Calculated properties

GaAlN2 in P3m1 (+3% biaxial strain in the (0001) plane) was studied in PBE+D3(BJ), where its calculated E_gap equals 2.19 eV.

rhombohedral ordered Mg0.6Zn0.4O in R-3m, No. 166 (-4.5% (0001) biaxial strain, out-of-plane dimension fixed) was studied in DFT-r2SCAN, where its electron effective mass m* equals 0.39 m0.

rhombohedral GaCuS2 in R-3m, No. 166 was studied in SevenNet-l3i5 (machine-learned potential) (remark: without LO-TO splitting), where its ω_max(Γ) equals 220 cm⁻¹. When GaCuS2 (chalcopyrite, I-42d) is measured, the highest zone-centre phonon is 372 cm⁻¹ (Raman spectroscopy).

Within DFT-PBE, monoclinic Ni3Pt4CoSi8 in Pm, No. 6 (under uniaxial strain of +2.4% in the [001] direction) is found to have an electronic DOS in a window of about ±0.4 eV centered on the Fermi energy of 0.294 states/eV per atom, an E_strain of 4.342 meV atom⁻¹ and a uniaxial stress (tension positive) of 4.207 GPa.

tetragonal VHfCa2O6 in P4/mmm, No. 123 (in the unit cell of Ca2TiVO6) was studied in DFT-PBEsol (remark: doubtful), where its total magnetic moment per atom equals 0.07 Bohr magnetons per atom.

Within DFT-PBE, orthorhombic Zr4SiC in Imma, No. 74 (+0.8% biaxial strain parallel to (001)) is found to have an electronic DOS in a window of about ±0.4 eV centered on the Fermi energy of 0.641 states/eV per atom.

rock-salt LaAs in Fm-3m (-1% biaxial strain in the (001) plane) was studied in DFT-PBE (remark: doubtful), where its electronic DOS in a window of about ±0.2 eV centered on the Fermi energy equals 0.107 states/eV per atom.

Within DFT-r2SCAN, PbTi2SnO6 in P4mm is found to have a harmonic mean of the directional hole effective masses of 0.515 m0.

Within AM05, 2H-Si0.5Ge0.5 is found to have a calculated E_gap of 0.41 eV. As measured, Si0.5Ge0.5 (alloy, amorphous) has an optical gap of 1.45 eV (film, hydrogenated a-Si,Ge:H, about 50 at.% Ge, glow discharge, Tauc plot).

tetragonal Ru2CaBaO6 in P4/mmm, No. 123 (at p = 10 GPa) was studied in DFT-PBEsol, where its total magnetic moment per atom equals 0.32 Bohr magnetons per atom.

orthorhombic CoRbSiO4 in Pnma, No. 62 was studied in PBE+U, where its formation energy per atom equals -2.32 eV atom⁻¹.

LiIrZn2 in Fm-3m was studied in DFT-PBEsol (remark: without LO-TO splitting), where its ω_max(Γ) equals 391 cm⁻¹.

Within DFT-PBEsol, orthorhombic ordered Ge0.25Si0.75O2 in Cmmm, No. 65 (+1.12% [010]/[001] shear strain) is found to have a mean nearest-neighbour distance of 1.777 Å, a shortest Ge–neighbor distance in the first coordination shell of 1.859 Å and a longest Ge–neighbour distance in the first coordination sphere of 1.898 Å.

Within DFT-r2SCAN, Cr3Ge in Pm-3n (-1% uniaxial strain along [110]) is found to have an electronic DOS in a window of about ±0.2 eV centered on the Fermi energy of 0.709 states/eV per atom, an E_strain of 1.336 meV atom⁻¹ and a uniaxial stress (tension positive) of -3.696 GPa.

rhombohedral TiBaO3 (+2.4% biaxial strain parallel to (0001)) was studied in DFT-PBE, where its lowest Γ-point phonon frequency excluding acoustic modes (imaginary reported as negative) equals 126.3 cm⁻¹.

Within DFT-PBEsol, tetragonal Ti2BaSrO6 in P4/mmm, No. 123 is found to have a calculated density of 5.696 g/cm³, a mean nearest-neighbour distance of 2.117 Å, a lattice parameter along the a axis of 3.931 Å, a lattice parameter c of 7.859 Å and a mean distance d_avg of the 12 nearest atoms from the Ba site of 2.808 Å.

rhombohedral Cr3TiSe6 in R3, No. 146 was studied in DFT (LDA) (remark: doubtful: the average over energy may be far from the value at the Fermi level itself, and can even change the other way), where its electronic DOS in a window of about ±0.2 eV centered on the Fermi energy equals 0.480 states/eV per atom and its spin polarization near EF equals -51.52 %.

CeAl4 in I4/mmm was studied in DFT-PBE, where its maximum spin magnetic moment on a single atom equals 0.614 μB.

Within PBE+D3, monoclinic Ga3In5Se5S3 in Pm, No. 6 is found to have an electron effective mass m* of 0.09 m0.

Within revPBE, orthorhombic In3PSb2 in Imm2, No. 44 (under uniaxial strain of -1.5% in the [100] direction) is found to have an E_strain of 1.665 meV atom⁻¹ and a uniaxial stress (tension positive) of -0.923 GPa.

AgHgSbS3 in Cc (on the lattice of AgHgAsS3) was studied in DFT (LDA), where its electron effective mass m* equals 0.51 m0.

monoclinic Ta2AlLaS8 in Cm, No. 8 (-3% biaxial strain parallel to (001)) was studied in DFT-PBE, where its E_strain equals 13.19 meV atom⁻¹ and its mean in-plane stress (negative in compression) equals -2.879 GPa.

Within DFT-r2SCAN, rhombohedral ordered Ta0.4Nb0.6N in R-3m, No. 166 is found to have a volume of 10.7 A^3/atom.

hexagonal SiO2 in P6222, No. 180 (-1% biaxial strain parallel to (0001)) was studied in PBE+D3(BJ), where its volume equals 13.7 A^3/atom. As measured, unstrained SiO2 (P6222) has a volume of 13.23 Å³/atom (diffraction).